Re2Al intermetallic (space group I4/mmm) / r2SCAN / density of states within about 0.4 eV of the Fermi level 0.417 states/eV per atom
SnSTe (space group F-43m), (001) face, 11.3 Å thick layer / PBE / work function 5.2 eV
rhombohedral Al4C3 (space group R-3m) / LAK / calculated band gap 1.9 eV; vs experimental value: band gap 2.3 eV (single crystal, optical absorption)
strontium calcium magnesium oxide SrCaMg2O8 (space group P-1) / SevenNet-0 (machine-learned potential) / formation energy -1.8 eV/atom
BaHg intermetallic (space group Pm-3m) / r2SCAN / lattice constant a 4.157 Å; vs experimental value: a = 4.133 Å (CsCl type)
HfNiSi2 (space group Pmn21), (100) surface, 5.7 Å film / WC / density of states within about 0.2 eV of the Fermi level 0.603 states/eV per atom
hexagonal CoNiP (space group P-62m) / LDA / calculated band gap 0.0 eV
InGaPAs (space group R3m), (11-20) face, 4.1 Å thick layer / SCAN / ionization energy 5.5 eV
zirconium oxide ZrO2 (space group Pnma) / HSEsol / calculated smallest direct gap 5.909 eV; vs experimental value: ZrO2 (monoclinic, P21/c): smallest direct gap 5.3 eV (electron energy loss spectroscopy)
HfGeO4 (space group Cmmm), (010) surface, 10.0 Å film / PBE / electron affinity 6.1 eV
orthorhombic PdSi, (010) face, 5.2 Å thick layer / PBEsol / density of states within about 0.2 eV of the Fermi level 0.379 states/eV per atom
ZrPtSSe3 (space group P3m1), I dopant on a S site, 1-in-4 replacement / rev-vdW-DF2 / lattice constant a 3.723 Å / lattice constant c 11.47 Å / mean distance from the doped site to its 3 nearest neighbours 2.730 Å / change in volume per atom 3.292 %
MgZn3Ge4O12 (space group C2) / rigid-ion Morse (force field) / transverse speed of sound in a polycrystal 2.478 km/s / elastic Debye temperature 348.4 K
calcium vanadium nitride Ca2VN3 (space group C2/c), (001) face, 17.2 Å thick layer / r2SCAN / ionization energy 4.6 eV
SnSi5Ge10 (space group Imm2) / PBE / mean distance from Si to its 4 nearest neighbours 2.452 Å
ZrTiTe2Se2, two-dimensional structure / r²SCAN+SOC (remark: doubtful: it includes the strain energy of another functional's geometry) / energy of mixing from ZrTiSe4 and ZrTiTe4 as such sheets 14.68 meV/atom
B1 RbF / PBE+D3(BJ) / volume 23 Å³/atom; vs experimental value: volume 22.43 Å³/atom (diffraction)
Ge4Te3S (space group R3m) / MACE-MPA-0 (machine-learned potential) / elastic constant C44 20.40 GPa / highest zone-centre vibration of the computed cell 207.7 cm⁻¹ / energy of mixing from GeTe and GeS in the R3m structure 4.228 meV/atom / Poisson's ratio (Hill average) 0.294 / longitudinal speed of sound in a polycrystal 3.124 km/s / transverse speed of sound in a polycrystal 1.686 km/s
rutile-type SiO2 / PBEsol / lattice constant a 4.185 Å / lattice constant c 2.673 Å; vs experimental value: a = 4.179, c = 2.665 Å (stishovite, 298 K, X-ray diffraction)
SrLaPd4As4 (space group C2/m) / PBEsol / density of states within about 0.2 eV of the Fermi level 0.380 states/eV per atom
PbGeO2 (space group Pc), sheet, 1 layer / r²SCAN+rVV10 / calculated smallest direct gap 3.206 eV
GeC3Si12 (space group Pm) / PBEsol / formation energy 0.2 eV/atom
In2GaAlO6 (space group P-6m2), neutral O vacancy (next to 3 Al), 30-atom cell / PBE+D3 / calculated widest gap near the Fermi level 0.784 eV / calculated gap between filled and empty levels 0.152 eV
Sn3CGe2 (space group P3m1) / r2SCAN (remark: doubtful) / density of states within about 0.2 eV of the Fermi level 0.097 states/eV per atom